DFT results

Measurements on TiCo3 (Pm-3m) find a volume of 11.80 Å³/atom (diffraction).
Q: What does DFT (PBEsol) give for TiCo3 [R-3m, no. 166]?
A: The volume is 11.0 Å³/atom.

Task: estimate the r²SCAN+D3(BJ) result for TiBrCl2 [P1, no. 1].
Answer: volume 24.9 Å³/atom

Q: What does r²SCAN+D3(BJ) give for Zn4InHg3Al4 [I4mm]?
A: The volume is 18.4 Å³/atom.

Q: What does r²SCAN+SOC give for SrLaAg2Si2 [P-3m1, no. 164]?
A: The volume is 24.4 Å³/atom.

Q: What does SCAN give for CrSnGe [I4mm, no. 107]?
A: The volume is 16.0 Å³/atom.

Task: estimate the DFT (r2SCAN) result for CuSc2O [R3m].
Answer: volume 14.6 Å³/atom

Task: estimate the DFT (PBEsol) result for anti-Ruddlesden–Popper Ca4Bi2O.
Answer: volume 25.7 Å³/atom

Q: What does DFT (LDA) give for KGaGeBrCl5 [P1, no. 1] (remark: doubtful: it relaxed to a cell whose proportions differ from the given one's by over 8%)?
A: The volume is 25.4 Å³/atom.

Task: estimate the PET-OMat-S+D3(BJ) (machine-learned potential) result for ZnO2 [Pa-3] (-0.5% biaxial strain in the (110) plane).
Answer: volume 9.9 Å³/atom

Task: estimate the PET-OMAD-S (machine-learned potential) result for Ti2RuZn [P4/mmm] (-2% uniaxial strain along [001]).
Answer: volume 14.5 Å³/atom

Q: What does DFT (r2SCAN) give for Al2AsBi [R3m]?
A: The volume is 27.3 Å³/atom.

Q: What does optB88-vdW give for SrMgCd2Zn2 [P-3m1, no. 164]?
A: The volume is 23.5 Å³/atom.

Q: What does LAK give for CaIr2SiGe [I4mm, no. 107]?
A: The volume is 17.6 Å³/atom.

Q: What does DFT (PBEsol) give for CaPd2Zn2 [I4/mmm, no. 139]?
A: The volume is 18.3 Å³/atom.

Task: estimate the DFT (r2SCAN) result for WV2Cr [P4mm, no. 99].
Answer: volume 13.4 Å³/atom

Q: What does SevenNet-l3i5 (machine-learned potential) give for HfZr2 [P6/mmm, no. 191]?
A: The volume is 22.6 Å³/atom.

Task: estimate the SCAN result for Pb3SnS4 [R-3m, no. 166] (under 6 GPa).
Answer: volume 23.7 Å³/atom

Q: What does DFT (PBEsol) give for chalcopyrite zinc silicon diphosphide (under 10 GPa)?
A: The volume is 17.1 Å³/atom.

Q: What does hybrid DFT (HSE06) give for ZrRhNiCu [Pmmm, no. 47] (uniaxial strain ε = +1.5% along [001])?
A: The volume is 14.1 Å³/atom.

Q: What does DFT (r2SCAN) give for half-Heusler ZrPdGe?
A: The volume is 19.2 Å³/atom.

In the lab, Zr3Sn (Pm-3n) shows a volume of 22.31 Å³/atom (diffraction).
Task: estimate the HSE12 result for A15 Zr3Sn [Pm-3n, no. 223].
Answer: volume 22.3 Å³/atom

Q: What does DFT (LDA) give for Sc2SiTe [R3m]?
A: The volume is 21.6 Å³/atom.

Q: What does DFT (PBEsol) give for Hf3TiC2Si2 [P3m1, no. 156]?
A: The volume is 14.5 Å³/atom.

Task: estimate the vdW-DF result for CsCdP [P6_3/mmc, no. 194].
Answer: volume 35.2 Å³/atom

Task: estimate the HISS+SOC result for LaAu2Zn2 [I4/mmm, no. 139] (uniaxial strain ε = +1.5% along [001]).
Answer: volume 21.0 Å³/atom

Q: What does SevenNet-0 (machine-learned potential) give for Ru3As2 [P-3m1]?
A: The volume is 15.7 Å³/atom.

Task: estimate the DFT (PBEsol) result for BaGeP [P-6m2, no. 187].
Answer: volume 26.0 Å³/atom

Task: estimate the DFT (PBEsol) result for Y6SnSiC2 [Fm-3m, no. 225].
Answer: volume 22.0 Å³/atom

Task: estimate the optB86b-vdW result for Ba2ZrSnO6 [Fm-3m].
Answer: volume 14.5 Å³/atom

Q: What does hybrid DFT (HSE06) give for TiNbB2 [Pm]?
A: The volume is 10.9 Å³/atom.

Q: What does MACE-MPA-0 (machine-learned potential) give for In3Ga2AlP2As4 [P1, no. 1]?
A: The volume is 25.5 Å³/atom.

Q: What does SevenNet-l3i5 (machine-learned potential) give for PtPd5 [Cmmm, no. 65]?
A: The volume is 15.4 Å³/atom.